Simulation summary

r2SCAN+U run on o-FeLuO3 finished: calculated band gap = 2.7 eV [observed: band gap = 2.06 eV (orthorhombic perovskite, powder, UV-vis absorbance)]
r2SCAN0 run on monoclinic Ag2I4MoO14 (#15) finished: calculated band gap = 4.5 eV